SrCd2 (Imma): theory against experiment

Volume: calculated: DFT (r2SCAN) 29.03 Å³/atom; hybrid DFT (HSE06) 29.88 Å³/atom; WC 27.72 Å³/atom; r2SCAN+D3(BJ)-ATM 28.43 Å³/atom; MACE-MPA-0 (machine-learned potential) 30.05 Å³/atom; SOGGA 27.58 Å³/atom; DFT-PBEsol 27.85 Å³/atom | experiment: 28.46 Å³/atom (diffraction)